HSE06 gives Cs₂TlSb (Fm-3m) (remark: without LO-TO splitting) a highest zone-center phonon of 75 cm⁻¹.

r2SCAN predicts that Ti₃CdB₄ (P-6m2) has a density of 5.54 g/cm³, an energy above competing phases of 32 meV/atom, a cohesive energy of 5.82 eV/atom and a states at Fermi level of 0.26 per eV per atom.

r2SCAN+rVV10 predicts that C49 zirconium disilicide has a density of 4.90 g/cm³, an energy above competing phases of -15 meV/atom, a cohesive energy of 5.89 eV/atom and a states at Fermi level of 0.21 per eV per atom. Experiment gives it a density of 4880 kg/m³, or 4.88 g/cm³ (orthorhombic).

rev-vdW-DF2 predicts that Ti₃Sn₄Ge₂F₂₄ (C2) has a density of 4.05 g/cm³ and an energy above competing phases of -3 meV/atom.

r2SCAN+rVV10 gives lithium iodide (P6₃/mmc) a calculated band gap of 5.05 eV. When LiI (Fm-3m) is measured, the band gap is 5.9 eV.

r2SCAN gives spinel Sn3N4 (Fd-3m) a magnetic moment of 0.00 μB per atom.

r2SCAN predicts that MgNiZnGe (F-43m) has a volume of 14.2 Å³ per atom.

PBEsol predicts that LaPd₂B₂C (I4/mmm) has a logarithmic mean energy of the phonons that couple of 20.9 meV, a London penetration depth without defects of 49 nm, a coherence length without defects of 611 nm, a spread of the superconducting gap over the Fermi surface of 91 % and a product of λ and the phonons' mean square energy of 547 meV².

r2SCAN+rVV10 gives NaGaI₃Br (P2₁/c) a formation energy of -0.96 eV per atom.

r2SCAN predicts that NaNiSe (P4/nmm) (non-spin-polarized) has a volume of 17.6 Å³ per atom.

r2SCAN+rVV10 predicts that Cs₃Tl₃As₂ (R-3m) has a magnetic moment of 0.25 μB per atom.

r2SCAN+rVV10 predicts that ZrTi2Pt (P42/mmc) has a magnetic moment of 0.00 μB per atom.

vdW-DF3-opt2 predicts that CdZnBe₂Te₄ (I-4) has a volume of 26.6 Å³ per atom.

HSE06 predicts that Ge4As2Te7 (R-3m) has a calculated band gap of 0.32 eV.

r2SCAN gives LiReCo₃P₁₂ (R-3) a density of 5.11 g/cm³, an energy above competing phases of 78 meV/atom, a cohesive energy of 4.20 eV/atom and a states at Fermi level of 0.29 per eV per atom.

HSE06+D3 gives Zn₂H₃(BF₄) (C2) a magnetic moment of 0.00 μB per atom.

r2SCAN+rVV10 predicts that AgSbF4 (C2221) has a magnetic moment of 0.00 μB per atom.

r2SCAN+rVV10, for the best-conducting or the mean polarisation gives titanium(III) oxide (C2/m) an energy of the lowest plasmon for the best-conducting or the mean polarisation of 2.37 eV.

r2SCAN gives YCuO₃ (P6₃/mmc) an energy above competing phases of 77 meV/atom and a states at Fermi level of 0.15 per eV per atom.

r2SCAN+rVV10 gives CsGeIBr₂ (Amm2) (remark: without LO-TO splitting) a highest zone-center phonon of 171 cm⁻¹.

r2SCAN predicts that Mg₃Hg₂ (P4/mbm) has a density of 7.27 g/cm³, an energy above competing phases of 29 meV/atom, a cohesive energy of 1.41 eV/atom and a states at Fermi level of 0.31 per eV per atom.

AMSET (r2SCAN's bands fitted to HSE06's, with spin-orbit coupling) predicts that beta-silicon nitride (temperature: 300, bands: hse06, carriers: electrons, doping: 19) has a rate at which polar phonons scatter electrons in the pure crystal at 300 K of 5.7 per ps.

HSE06 gives HgTe₂O₅ (Pbcn) a calculated least direct gap of 3.13 eV.

r2SCAN predicts that Hf₃TiSn₂B₄ (P3m1) has a resistivity at 300 K of a square wire 8 nm wide in r2SCAN of 21.7 μΩ cm.

r2SCAN gives K2ZnO2 (I4/mmm) a formation energy of -1.45 eV per atom.

PBEsol, with the gap widened to HSE06's gives K₂ZnSn (Cmcm) (carriers: electrons) an electronic permittivity with the gap widened to HSE06's of 10.1 and a static permittivity with the gap widened to HSE06's of 15.6.

r2SCAN predicts that KSCN (Ima2) has a volume of 21.9 Å³ per atom. In experiments on KSCN (Pbcm), the volume is 20.93 Å³/atom (diffraction).

r2SCAN gives La3Te4 (I-43d) a magnetic moment of 0.00 μB per atom.

r2SCAN, of the electrons alone predicts that LaAcI₂Br₄ (Pm) has a birefringence of 0.101 and a refractive index of 2.072.

r2SCAN gives NaLiPd₂ (P-6m2) a phonon-limited resistivity at 300 K along the best direction of 2.76 μΩ cm, a ratio of the highest to the lowest resistivity by direction of 2.65, a phonon-limited resistivity at 77 K by Ziman's formula in r2SCAN of 0.61 μΩ cm, a rise of the phonon-limited resistivity with temperature at 300 K in r2SCAN of 0.36 % per K, a Drude lifetime of the electrons at 300 K in r2SCAN of 39.3 fs and a plasma energy in r2SCAN of 5.98 eV.

r2SCAN+D4 predicts that WMoO₆ (Pm) has a volume of 12.5 Å³ per atom.

r2SCAN+rVV10 predicts that Ba₃SrIrPt₃ (P6₃/mmc) has a volume of 29.1 Å³ per atom.